[PET-OMat-S (machine-learned potential)] MgFePd6 (P4/mmm, #123), under biaxial strain of -1% in the (001) plane: volume per atom = 15 Å^3/atom
[PBEsol] Nb3Pt3Ge2Si (P-62m, #189): formation energy per atom = -0.6 eV/atom
[r²SCAN] C4N5S3 (P-1, #2), at p = 4.5 GPa: computed VBM–CBM gap = 0.0 eV
[PBEsol] akimotoite (MgSiO3) (R-3), +1.5% biaxial strain in the (11-20) plane: median photon energy of the optical transitions = 12.58 eV, strain energy E_s = 4.544 meV/atom, ⟨σ_∥⟩ (tension positive) = 5.739 GPa
[PET-OMat-S (machine-learned potential)] CaPtPdGe2 (I-4m2, #119), using the CaCoPdGe2 cell parameters: incompressibility = 124 GPa
[MACE-MPA-0 (machine-learned potential)] Hf2Zr2TiSe10 (R3m, #160): lowest optical-branch frequency at the BZ center (negative for an imaginary mode) = 28.41 1/cm
[PET-MAD-S 1.6 (machine-learned potential)] Tl2AgSb (Amm2): modulus of rigidity (Hill average) = 6.92 GPa, E_VRH = 19.10 GPa, Poisson's ratio (Voigt–Reuss–Hill average) = 0.379, longitudinal acoustic velocity (polycrystalline average) = 1.985 km/s, S-wave velocity of the polycrystalline material = 0.875 km/s, elastic-constant Debye temperature T_D = 95.39 K
[vdW-DF-cx] SnS (P-6m2, #187): volume per atom = 24 Å^3/atom [measured: SnS (Pnma): volume 24.54 Å³/atom (diffraction)]
[r²SCAN] IrPd3 (Pm-3m, #221): volume per atom = 15 Å^3/atom
[PBEsol] Sc2ZrPd (P4/mmm), -1% biaxial strain in the (001) plane: volume per atom = 20 Å^3/atom
[LAK] HgPb4S3Se2 (I4/mmm, #139): volume per atom = 29 Å^3/atom
[DD-RSH-CAM] Rb2ZnPo2 (Ibam, #72): computed VBM–CBM gap = 2.3 eV